Computed values

ScGaAlN3 in P3m1, +5.4% shear strain between [1-100] and [11-20] / PET-OMAD-S (machine-learned potential) / energy relative to the unstrained cell 14.34 meV/atom / shear stress 8.869 GPa
AuYS2 in P3m1 / HSE06 / calculated band gap 0.84 eV
cubic SrTiO3 in Pm-3m, -1.5% uniaxial strain along [111] / rigid-ion Morse (force field) / volume 12.0 Å³ per atom [lab value: unstrained SrTiO3 (Pm-3m): volume = 11.91 Å³/atom (diffraction)]
lead tin zinc telluride Pb3Sn2ZnTe6 in P4mm / r2SCAN / energy of formation -0.34 eV per atom
Mn in Im-3m / PBE (remark: not the ground state) / volume 10.9 Å³ per atom [lab value: Mn (I-43m): volume = 12.20 Å³/atom (diffraction)]
BaSnZr2O6 in P4/mmm, at 2 GPa / MACE-MPA-0 (machine-learned potential) / volume 14.9 Å³ per atom
Sc3InAlN5 in Cm / PBE (remark: doubtful: it includes the strain energy of another functional's geometry) / energy of formation -1.29 eV per atom
tantalum niobium phosphide TaNbP4 in Cm, uniaxially strained by +2.4% along [100] / PBEsol / volume 15.8 Å³ per atom
sodium indium oxide NaInO2 in R-3m, uniaxially strained by -2% along [11-20] / PBEsol (remark: doubtful) / hole mass (harmonic mean over directions) 1.405 m_e
CoCuAl2 in P4mm / PBEsol / energy of formation -0.23 eV per atom
Mo2Se3Te in P3m1, -2.4% biaxial strain in the (0001) plane / PBE+D3(BJ) (remark: doubtful) / static permittivity 16.7
CuVTeSe in Pmm2 / PBEsol / volume 23.6 Å³ per atom